{"compound": "ordered Sc0.8In0.2N", "space_group": "I4/m, #87", "method": "DFT-r2SCAN", "lowest optical phonon frequency at Γ (imaginary shown as negative) [cm^-1]": 170.8, "average lattice thermal conductivity at room temperature [W m⁻¹ K⁻¹]": 15.17, "phonon thermal conductivity perpendicular to the c-axis at room temperature [W m⁻¹ K⁻¹]": 14.68, "c-axis component of the lattice thermal conductivity tensor at room temperature [W m⁻¹ K⁻¹]": 16.14, "average lattice thermal conductivity of the isotopically pure crystal at room temperature [W m⁻¹ K⁻¹]": 15.18}
{"compound": "CF5NS2", "space_group": "P-1, #2", "system": "under 2 GPa", "method": "r2SCAN+D3(BJ)", "lattice parameter a [angstrom]": 4.585, "cell length b [angstrom]": 6.972, "lattice constant c [angstrom]": 7.401, "crystallographic density D_x [g/cc]": 2.617, "average nearest-neighbor distance [angstrom]": 1.499, "smallest first-neighbour distance of nitrogen [angstrom]": 1.218, "expt.": "CF5NS2 (P-1): a = 4.851, b = 7.407, c = 7.946 Å (single crystal, low-temperature single-crystal X-ray diffraction, on the paper's own axes)"}
{"compound": "As2Se5", "space_group": "Fdd2, #43", "method": "DFT-HSE06", "computed energy gap [eV]": 2.75}
{"compound": "CuAu-ordered InCuS2", "space_group": "P-4m2, #115", "method": "DFT-PBEsol", "remark": "without LO-TO splitting", "highest phonon wavenumber at q = 0 (without LO–TO splitting) [cm^-1]": 304, "expt.": "InCuS2 (I-42d): highest zone-centre phonon 328 cm⁻¹ (infrared spectroscopy)"}